Calculations on HgGa4As4Se (R3m) with PBEsol yield a cell volume per atom of 23.7 Å³/atom. With SevenNet-0 (machine-learned potential), we obtain for GdNbO4 (C2/c) (+2% biaxial strain in the (001) plane) a cell volume per atom of 13.4 Å³/atom. With PBEsol, we obtain for CsI6Tc (R-3m) a cell volume per atom of 41.4 Å³/atom. Calculations on Al2CuRu (P4/mmm) with LDA yield a cell volume per atom of 12.7 Å³/atom. Calculations on Ca2O8SnTi2 (C2/m) (+1.5% strain applied along the [001] axis) with r²SCAN+D3(BJ)-ATM yield a cell volume per atom of 12.8 Å³/atom. Calculations on Al3CN2Ti9 (P-3m1) with HSE06 yield a cell volume per atom of 13.9 Å³/atom. Calculations on C2I6La6Si (C2/m) with r²SCAN+D3(BJ) yield a cell volume per atom of 33.4 Å³/atom. With PET-OMat-S (machine-learned potential), we obtain for BaCeCo2O6 (P4/mmm) (at 6 GPa) a cell volume per atom of 11.1 Å³/atom. Calculations on Ge3Nb4 (I4/mmm) with r2SCAN yield a cell volume per atom of 16.9 Å³/atom. Calculations on ordered Mg0.5Cd0.25Zn0.25Te (P-4m2) with PBEsol yield a cell volume per atom of 32.2 Å³/atom. In the lab, Cr2N (P-31m) shows a volume of 9.97 Å³/atom (diffraction). Calculations on Cr2N (Pbcn) with OFR2 yield a cell volume per atom of 9.4 Å³/atom. Calculations on MoNb2O8 (Cmm2) (pressure: 7.5 GPa) with MS-PBEl yield a cell volume per atom of 13.6 Å³/atom.